| Crystal | Symmetry | System | lab value | Functional | Remark | Result |
|---|---|---|---|---|---|---|
| FeB | - | (001) film, about 8 Å thick, with Ni for the outermost Fe | - | PBEsol | - | E_vac − EF 5.08 eV |
| InAlO3 | R32, #155 | neutral Al vacancy, supercell size: 40 atoms | - | WC | - | total spin moment per cell 3 μ_B; highest spin moment of any atom 0.324 μ_B |
| Hf3NbO8 | Pmm2 | neutral O vacancy (site 4 of 6), 24-atom cell, from the pure elements | - | PBE | doubtful: it includes the strain energy of another functional's geometry | ΔEf 4.32 eV |
| Mg2Zn5CdO8 | Pm, #6 | - | - | PBEsol | - | directionally averaged hole effective mass (harmonic mean) 0.621 m_0; E_mix (ref. MgZn3O4 and MgCd3O4, both Pm) 12.44 meV per atom |
| CuPt-ordered AlGaAs2(11-20) surface | - | 10.0 Å thick film | - | PBEsol | - | mean distance to the closest neighbouring atom 2.448 Å; geometric slab thickness excluding atomic radii 8.515 Å; closest atom–atom distance 2.424 Å |
| CdZn3O4 | P3m1 | neutral Zn vacancy (site 1 of 3), 32-atom cell | CdZn3O4 (alloy, P63mc): band gap = 2.46 eV (film, near-band-edge luminescence) | PBEsol | doubtful: the moment doesn't fit the electron count, so bands are partly filled on this k-mesh | calculated largest gap near EF 0.275 eV; calculated energy separation between the highest filled and lowest empty states 0.000 eV |
| TaSTe | R3m, #160 | nanosheet, 4 layers thick | - | LDA | - | DOS within ~0.2 eV of EF 0.931 states/eV per atom |
| Nb2MoReS8 | Pmm2, #25 | - | - | rev-vdW-DF2 | - | DOS within ~0.4 eV of EF 0.523 states/eV per atom |
| Y2ScInF12 | I-42m | - | - | PBEsol | - | Γ-point frequency of the computational cell's topmost phonon branch 651.1 cm⁻¹ |
| Ir3In | Pm-3m, #221 | Cd substitutional on In, substitution level 1/8 | - | LDA (VWN) | - | DOS within ~0.4 eV of EF 1.019 states/eV per atom |
| NiCu2 | Fm-3m, #225 | - | - | PBEsol | doubtful: it includes the strain energy of another functional's geometry | E_form 0.50 eV/atom |
| Bi3SbTe6 | Cm, #8 | Br substitutional on Te (site 3 of 6), substitution level 1/18 | - | PET-OMat-S (machine-learned potential) | doubtful: it includes the strain energy of another functional's geometry | substitution energy E_sub -0.67 eV |